Mg2BaO3 in Immm, #71 by PBEsol -> cell volume per atom 13.1 Å³/atom
Cd2AlAg3Ba3Ge6 in F222, #22 by PBEsol (remark: doubtful: it relaxed to a cell whose proportions differ from the given one's by over 8%) -> cell volume per atom 22.7 Å³/atom
Sn3In4O12 in P1, #1 by MACE-MPA-0 (machine-learned potential) -> cell volume per atom 12.6 Å³/atom
RhNbSb in F-43m, #216 by PBEsol -> cell volume per atom 19.3 Å³/atom
NbTaAlScO8 in Cm, #8 by r2SCAN -> cell volume per atom 12.8 Å³/atom
InCdLiTe3 in P1, #1 by r2SCAN -> cell volume per atom 33.9 Å³/atom
Sb8SeS5Te6 in Cm, #8 by rev-vdW-DF2 -> cell volume per atom 28.6 Å³/atom
ordered Hf0.5Ti0.5Ag5 in I4/mmm, #139 by r2SCAN+SOC -> cell volume per atom 17.5 Å³/atom
ZnCd3Te2Se2 in C2, #5 by r2SCAN -> cell volume per atom 30.0 Å³/atom
CdKSbCl6 in P312, #149 by HSE06 -> cell volume per atom 31.8 Å³/atom
Nb11Hf in Cmmm, #65 by PBEsol -> cell volume per atom 17.8 Å³/atom
Ti2Nb2Mo5 in Immm by r2SCAN -> cell volume per atom 16.2 Å³/atom
BeBaPH in P3m1, #156 by r2SCAN -> cell volume per atom 17.4 Å³/atom
InVTiC in P6_3mc, #186 by r2SCAN -> cell volume per atom 14.1 Å³/atom
AuLaGe2 in P2_1/m, #11 by r2SCAN -> cell volume per atom 22.2 Å³/atom
ordered In0.5Ga0.5F3 in R-3, #148 by PET-MAD-S 1.6 (machine-learned potential) -> cell volume per atom 12.9 Å³/atom
Ge2ZrF8 in C2/m, #12 by vdW-DF2 (remark: doubtful: it relaxed to a cell whose proportions differ from the given one's by over 8%) -> cell volume per atom 16.3 Å³/atom
TiZrSeO5 in Pm by r2SCAN+D3(BJ) -> cell volume per atom 12.6 Å³/atom
Cd2Zn8Se7STe2 in C2 by SevenNet-l3i5 (machine-learned potential) -> cell volume per atom 25.5 Å³/atom
In3MgSr in F222, #22 by BLYP -> cell volume per atom 30.8 Å³/atom
Al2Ga2PSb3 in Cm, #8 by PET-OMAD-S (machine-learned potential) -> cell volume per atom 26.6 Å³/atom
BaNi2P4 in I4/mmm by HISS+SOC -> cell volume per atom 17.1 Å³/atom
Li2RbF3 in I4/mmm, #139 by WC -> cell volume per atom 12.4 Å³/atom
NiRu3La2 in R-3m, #166 by PBEsol -> cell volume per atom 17.6 Å³/atom
VZnO3 in Cmcm, #63 by PBEsol -> cell volume per atom 13.9 Å³/atom
TiInTl2Cl6 in R-3, #148 by PBEsol -> cell volume per atom 28.3 Å³/atom
MgNi6AsP3 in Amm2 by PBEsol -> cell volume per atom 12.0 Å³/atom
La8P4Se3 in C2/m, #12 by BEEF-vdW -> cell volume per atom 29.8 Å³/atom
Ta2CSe2 in C2/m by rVV10 -> cell volume per atom 17.9 Å³/atom
HgCd3Se2S2 in Amm2, #38 by WC -> cell volume per atom 26.3 Å³/atom
CrCaO4 in Imma, #74 by PBEsol -> cell volume per atom 13.8 Å³/atom; vs experiment: CrCaO4 (I41/amd): volume 13.89 Å³/atom (diffraction)
In4IrLa in Pmma, #51 by PBEsol -> cell volume per atom 23.0 Å³/atom